PBEsol predicts that Si3Ge7 (I-4m2) (+2.4% uniaxial strain along [100], other dimensions held) has a strain energy of 5.605 meV atom⁻¹ and a uniaxial stress (tension positive) of 3.498 GPa.
PET-OMAD-S (machine-learned potential) predicts that BaPb6 (Cmcm) has a lowest zone-center optical phonon frequency (negative if imaginary) of -28.72 cm-1.
AM05 gives Ca₂Sr₂As₂Se (I4/mmm, No. 139) (at 1 GPa) a calculated bandgap energy of 0.47 eV.
LDA predicts that La4Au3Ag (Pmm2) (remark: doubtful: it includes the strain energy of another functional's geometry) has a heat of formation of -0.64 eV/atom.
HSE06 gives SnTe3 (Cmcm) a density of states within about 0.2 eV of the Fermi energy of 0.497 states/eV per atom.
rSCAN predicts that Cd₃Mg₂SeTe₄ (I4mm, No. 107) has a density of states within about 0.2 eV of the Fermi energy of 0.241 states/eV per atom.
r²SCAN gives BaAl4S7 (C2/c) a CBM effective mass of 0.76 m_0.
LDA gives Al₆GaP₆Sb (R3m, No. 160) a density of states within about 0.4 eV of the Fermi energy of 0.055 states/eV per atom.
LAK gives Pd₂Ge (P4/nmm, No. 129) a calculated bandgap energy of 0.00 eV.
r²SCAN predicts that NiPd₃Mn₂ (C2/m, No. 12) (-0.8% uniaxial strain along [010]) has a first-shell Mn bond distance (max.) of 2.986 Å.
PBEsol gives GaInPt (P4/nmm, No. 129) a density of states within about 0.2 eV of the Fermi energy of 0.402 states/eV per atom.
MACE-MPA-0 (machine-learned potential) gives Bi₂TiSb (Cmc2₁, No. 36) a lowest zone-center optical phonon frequency (negative if imaginary) of 37.98 cm-1.
WC predicts that AlTi₇N₂ (Fm-3m, No. 225) has a calculated bandgap energy of 0.00 eV.
r²SCAN predicts that Co₂Zr₈N (C2/m, No. 12) (-1.2% uniaxial strain along [010]) has a cell volume per atom of 18.8 Å3/atom.
r²SCAN gives Nb₃TiC₃ (R3m, No. 160) a density of states within about 0.2 eV of the Fermi energy of 0.551 states/eV per atom.
HSE03 gives MoW₅Nb (Fmm2, No. 42) (+2% biaxial strain in the (010) plane, other dimensions held) a density of states within about 0.2 eV of the Fermi energy of 0.361 states/eV per atom.
SevenNet-l3i5 (machine-learned potential) predicts that Ni₄Y₂MgSi₃ (P-4m2, No. 115) has a cell volume per atom of 15.5 Å3/atom.
HSE06 predicts that PdPt₂Ni₂Ru (I-4m2, No. 119) (remark: doubtful: it includes the strain energy of another functional's geometry) has a heat of formation of -0.12 eV/atom.
PBEsol predicts that Ti2AlN (P63/mmc) (-0.75% biaxial strain in the (11-20) plane) has a density of states within about 0.2 eV of the Fermi energy of 0.456 states/eV per atom, a strain energy of 1.921 meV atom⁻¹ and a ⟨σ∥⟩ (tension positive) of -2.815 GPa.
PET-OMat-S (machine-learned potential) gives Ag₅Ti₂ (I4/mmm, No. 139) (-0.75% uniaxial strain along [100]) a cell volume per atom of 17.6 Å3/atom.
r²SCAN gives Ba2GeO4 (I4/mmm) a heat of formation of -2.61 eV/atom.
LDA gives CdBrI (P6₃mc, No. 186) (at 4 GPa) a cell volume per atom of 27.0 Å3/atom.
In experiments on AgInO2 (R-3m), the optical gap is 2.1 eV (from a Tauc plot, at an unstated temperature, by diffuse reflectance, on a powder). r²SCAN gives 3R-AgInO₂ (+2.25% shear strain between [1-100] and [11-20]) a calculated bandgap energy of 0.67 eV.
MACE-MPA-0 (machine-learned potential) gives Hf₄O (Pm-3m, No. 221) (remark: without LO-TO splitting) a highest Γ-point phonon frequency of 367 cm-1.